{"compound": "Ta2Pd2C", "space_group": "P-3m1", "system": "non-spin-polarized", "method": "r2SCAN meta-GGA", "volume [Å³/atom]": 15}
{"compound": "OsIr2", "space_group": "P3112", "method": "r2SCAN+rVV10", "volume [Å³/atom]": 14}
{"compound": "MgTiO2", "space_group": "P-6m2", "method": "r2SCAN meta-GGA", "volume [Å³/atom]": 9}
{"compound": "KTlLa4O4Te3", "space_group": "Cmmm", "method": "r2SCAN meta-GGA", "volume [Å³/atom]": 25}
{"compound": "ordered Hg0.5Cd0.25Zn0.25Se", "space_group": "I-4", "method": "r2SCAN+rVV10", "volume [Å³/atom]": 27}
{"compound": "Tm2O2Te", "space_group": "C2/c", "method": "r2SCAN meta-GGA", "volume [Å³/atom]": 19}
{"compound": "copper iron sulfide (CuFeS2)", "space_group": "Pna21", "method": "r2SCAN meta-GGA", "volume [Å³/atom]": 18, "observed": "CuFeS2 (I-42d): volume 18.22 Å³/atom (diffraction)"}
{"compound": "BiMoO4Cl", "space_group": "C2/m", "method": "r2SCAN+D4", "volume [Å³/atom]": 16}